{"formula": "theta-alumina", "case": "-1% uniaxial strain along [010]", "experiment": "unstrained Al2O3 (α (corundum), R-3c): band gap = 9.0 eV (approximate value)", "xc": "HSE06", "theoretical lowest direct bandgap [eV]": 6.948}
{"formula": "Ti-Co-Al compound Ti2CoAl8", "sg": "P4/mmm", "xc": "EAM (force field)", "Voigt–Reuss–Hill shear modulus [GPa]": 21.54, "Young's modulus (Voigt–Reuss–Hill average) [GPa]": 58.38, "elastic constant C11 [GPa]": 89.74, "elastic constant C12 [GPa]": 58.28, "elastic constant C13 [GPa]": 56.44, "elastic constant C33 [GPa]": 83.13}
{"formula": "Mg-Ir compound MgIr3", "sg": "Imm2", "case": "at 12 GPa", "xc": "optPBE-vdW", "average volume per atom [Å³ per atom]": 14.2}
{"formula": "Co-Ni-Cu-Al compound CoNiCuAl3", "sg": "P3m1", "xc": "HSE06", "density of states within about 0.2 eV of the Fermi energy [states/eV per atom]": 0.270}
{"formula": "GaCu2BTe4", "sg": "I-4", "case": "+1% uniaxial strain along [100], other dimensions held", "xc": "r2SCAN", "remark": "without LO-TO splitting", "highest optical phonon frequency at Γ [1/cm]": 476}
{"formula": "Se2PtS6", "sg": "C2/m", "xc": "PET-OMat-S+D3(BJ) (machine-learned potential)", "E_form [eV per atom]": -0.05}
{"formula": "AlZnBO4", "sg": "I-4", "case": "-1.6% biaxial strain in the (001) plane", "xc": "PET-OMAD-S (machine-learned potential)", "average volume per atom [Å³ per atom]": 10.0}
{"formula": "TaVIr2", "sg": "I-4m2", "xc": "HSE06", "remark": "without LO-TO splitting", "highest optical phonon frequency at Γ [1/cm]": 288}
{"formula": "Ni-Au-Ga compound Ni2AuGa", "sg": "P4/mmm", "case": "+1.2% biaxial strain in the (001) plane", "xc": "HSE12s", "remark": "without LO-TO splitting", "highest optical phonon frequency at Γ [1/cm]": 237}
{"formula": "Sc2YN3", "sg": "Immm", "xc": "r2SCAN", "isotropic aggregate VS [km s⁻¹]": 5.490, "ΘD (elastic) [K]": 776.0}
{"formula": "Zr-Mo-Pt compound Zr2MoPt", "sg": "Fm-3m", "xc": "HSE06", "remark": "without LO-TO splitting", "highest optical phonon frequency at Γ [1/cm]": 211}
{"formula": "MgY3C", "sg": "Pm-3m", "xc": "PBEsol", "remark": "doubtful: two programs disagree under PBEsol", "electron-phonon coupling parameter": 1.366}
{"formula": "w-BN", "sg": "P63mc", "experiment": "BN (hexagonal, AA' stacking, P63/mmc): highest zone-centre phonon = 1366 cm⁻¹ (Raman spectroscopy)", "xc": "optPBE-vdW", "remark": "without LO-TO splitting", "highest optical phonon frequency at Γ [1/cm]": 1113}
{"formula": "Re-Ga compound Re5Ga", "sg": "Cmmm", "case": "-3% biaxial strain in the (100) plane", "xc": "r2SCAN", "average volume per atom [Å³ per atom]": 14.3}
{"formula": "ordered In0.25Al0.75P0.5Sb0.5", "sg": "Cm", "case": "+0.75% shear strain between [010] and [001]", "xc": "DSH", "theoretical electronic band gap [eV]": 1.38}
{"formula": "scandium indium nitride ScIn5N6", "sg": "P3m1", "xc": "r2SCAN", "average volume per atom [Å³ per atom]": 15.4}
{"formula": "calcium hafnium oxide Ca6HfO8", "sg": "Fm-3m", "xc": "r2SCAN+D3(BJ)", "remark": "without LO-TO splitting", "highest optical phonon frequency at Γ [1/cm]": 621}
{"formula": "TiHf", "sg": "P4/mmm", "xc": "LDA", "density of states within about 0.2 eV of the Fermi energy [states/eV per atom]": 1.847, "mean Fermi speed [10⁵ m/s]": 3.240}
{"formula": "lithium tin sulfide Li2SnS3", "sg": "Imm2", "xc": "r2SCAN", "directionally averaged hole effective mass (harmonic mean) [m_e]": 1.308}
{"formula": "Pd-Zn compound Pd3Zn", "sg": "Pmmm", "case": "on the lattice of Rh3Zn", "xc": "r2SCAN+SOC", "mean Fermi speed [10⁵ m/s]": 3.909}
{"formula": "scandium indium nitride Sc2InN3", "sg": "I4/mmm", "case": "+0.75% biaxial strain in the (001) plane", "xc": "HSE06", "theoretical electronic band gap [eV]": 1.64}
{"formula": "magnesium lead tin telluride Mg2PbSnTe4", "sg": "P2/m", "xc": "PBEsol", "Voigt–Reuss–Hill shear modulus [GPa]": 24.56, "Young's modulus (Voigt–Reuss–Hill average) [GPa]": 62.88, "isotropic Poisson ratio (VRH)": 0.280, "isotropic aggregate VP [km s⁻¹]": 3.573, "isotropic aggregate VS [km s⁻¹]": 1.974, "ΘD (elastic) [K]": 212.8}
{"formula": "barium calcium iron selenide Ba3CaFe2Se9", "sg": "P3m1", "xc": "HISS", "remark": "not the ground state", "density of states within about 0.4 eV of the Fermi energy [states/eV per atom]": 0.269, "spin polarization near EF [%]": -1.46, "maximum local spin moment [Bohr magnetons]": 3.780}
{"formula": "ordered In0.5Ga0.5S0.5Te0.5", "sg": "Pm", "case": "+2% biaxial strain in the (001) plane", "xc": "PBEsol", "remark": "doubtful", "low-frequency dielectric constant": 20.0}